Task: estimate the LAK result for TlSe-type InGaTe2.
Answer: calculated smallest direct gap 0.206 eV

Q: What does rMGGAC give for SrAl2S2Se2 (Cccm)?
A: The calculated band gap is 4.44 eV.

Task: estimate the r²SCAN result for LuTaS4 (C2/c) (+1.5% uniaxial strain along [001], other dimensions held).
Answer: calculated band gap 0.85 eV

Task: estimate the r²SCAN result for β′-MoO3 (P21/c).
Answer: lowest optical phonon at the zone centre (negative if imaginary) 40.72 cm⁻¹, mean electronic relative permittivity 5.484 and long-wavelength refractive index (mean over directions) 2.342
In the lab, MoO3 (Pnma) shows an electronic permittivity of 5.31 and a refractive index of 2.3.

Task: estimate the PET-OMAD-S (machine-learned potential) result for InAl2PAs2 (P3m1).
Answer: shear modulus (Hill average) 31.55 GPa, Young's modulus (Hill average) 81.68 GPa, elastic constant C11 114.0 GPa, elastic constant C12 45.81 GPa, elastic constant C13 37.11 GPa and elastic constant C33 128.6 GPa

Q: What does r²SCAN give for ScTiAl4 (F-43m) (using the ScHfAl4 cell parameters)?
A: The density of states within about 0.2 eV of the Fermi level is 0.470 states/eV per atom.

Task: estimate the HSE result for MgGe4O9 (C2).
Answer: electron effective mass 0.33 m_e

Task: estimate the r²SCAN result for Cd3STe2 (Imm2) (-2% biaxial strain in the (001) plane).
Answer: volume 31.2 Å³/atom

Task: estimate the r²SCAN result for CaIn3 (Pm-3m).
Answer: volume 25.7 Å³/atom

Q: What does r²SCAN give for Cs2KNaOI2 (Immm) (-2.4% biaxial strain in the (001) plane)?
A: The longest distance from O to its first shell of neighbours is 2.364 Å and the strain normal to the (001) plane is 0.910 %.

Q: What does HSE give for Ca2TiPtO6 (I4/m)?
A: The formation energy is -2.41 eV/atom.

Q: What does HISS give for AlB2-type ZrB2?
A: The density of states within about 0.4 eV of the Fermi level is 0.087 states/eV per atom.

Q: What does r²SCAN give for CoPtGe2Si2 (R-3m)?
A: The volume is 15.2 Å³/atom.

Q: What does HISS give for RbErTe2 (R-3m)?
A: The magnetic moment is 0.75 μB/atom.

Q: What does GGA-PBEsol give for VMo (P4/nmm)?
A: The resistivity times mean free path, ρλ (mean over directions) is 6.299 10⁻¹⁶ Ω m², the resistivity times mean free path, ρλ (in the basal plane) is 6.050 10⁻¹⁶ Ω m², the resistivity times mean free path, ρλ (along c) is 6.864 10⁻¹⁶ Ω m², the Poisson's ratio (Hill average) is 0.333, the longitudinal speed of sound in a polycrystal is 6.437 km/s and the transverse speed of sound in a polycrystal is 3.222 km/s.

Q: What does rev-vdW-DF2 give for CuNbO3 (C2/m)?
A: The calculated smallest direct gap is 1.089 eV.
Experiment gives CuNbO3 (C2/m) a smallest direct gap of 2.09 eV (powder, diffuse reflectance).